Calculations on K2Te in Fm-3m (+1% uniaxial strain along [001]) with DFT-PBEsol yield a volume per atom of 44.0 Å3/atom. In the lab, unstrained K2Te (Fm-3m) shows a volume of 45.15 Å³/atom (diffraction).
Calculations on antifluorite Li2Se in Fm-3m with vdW-DF-C09 yield a G_VRH of 25.55 GPa, a Young's modulus E in the Hill approximation of 59.83 GPa, an elastic constant C11 of 64.12 GPa, an elastic constant C12 of 13.37 GPa and an elastic constant C44 of 25.67 GPa.